DFT results

We ran r²SCAN+U, at 300 K with vibrations on Cs₂KMnF₆ [#225] and found that its atomic volume is 19 Å³ per atom.
We ran LAK on LaB6 [Pm-3m] and found that its atomic volume is 10 Å³ per atom. In the lab, LaB6 (Pm-3m) shows a volume of 10.26 Å³/atom (diffraction).
We ran r²SCAN+D4 on Nd4InSbS9 [P43212] and found that its atomic volume is 24 Å³ per atom. In the lab, it shows a volume of 23.53 Å³/atom (293 K, diffraction).
We ran HSE06+D3 on InSb₂Se₄Br [#12] and found that its atomic volume is 26 Å³ per atom. Experimentally, it has a volume of 27.35 Å³/atom (293 K, diffraction).
When lutetium monosilicide [#63] is calculated with PBE+D3, the atomic volume is 19 Å³ per atom.
When V₅Ge₃ [#140] is calculated with r2SCAN, the atomic volume is 14 Å³ per atom. Measurements on V5Ge3 (P63/mcm) find a volume of 14.23 Å³/atom (diffraction).
We ran LAK on α-boron suboxide and found that its atomic volume is 7 Å³ per atom. As measured, it has a volume of 7.34 Å³/atom (diffraction).
We ran r²SCAN, at 300 K with vibrations on eitelite Na₂Mg(CO₃)₂ and found that its atomic volume is 11 Å³ per atom. When Na2Mg(CO3)2 (R-3) is measured, the volume is 10.52 Å³/atom (diffraction).
When manganese aluminate spinel is calculated with r2SCAN, the atomic volume is 10 Å³ per atom.
When L21 Ni₂TiSn is calculated with PBE, the atomic volume is 14 Å³ per atom. When Ni2TiSn (Fm-3m) is measured, the volume is 14.11 Å³/atom (diffraction).
We ran PBE on TlAsSe₂ [#14] and found that its atomic volume is 30 Å³ per atom. As measured, TlAsSe2 (P21/c) has a volume of 27.29 Å³/atom (293 K, diffraction).
When C15 YIr2 [Fd-3m] is calculated with r²SCAN+rVV10, the atomic volume is 18 Å³ per atom. When it is measured, the volume is 17.75 Å³/atom (diffraction).
We ran PBE+U on Mn₇SiO₁₂ [#142] and found that its atomic volume is 11 Å³ per atom. Experimentally, it has a volume of 10.33 Å³/atom (diffraction).
We ran r²SCAN+rVV10 on wolframite-type MgWO4 [P2/c] and found that its atomic volume is 11 Å³ per atom. In the lab, MgWO4 (P2/c) shows a volume of 11.00 Å³/atom (diffraction).
We ran optB88-vdW on Magnéli phase tetravanadium heptoxide and found that its atomic volume is 10 Å³ per atom. Experimentally, it has a volume of 9.82 Å³/atom (diffraction).
When bismuth zinc oxyborate [#32] is calculated with BEEF-vdW, the atomic volume is 13 Å³ per atom. When Bi2ZnB2O7 (Pba2) is measured, the volume is 12.13 Å³/atom (293 K, diffraction).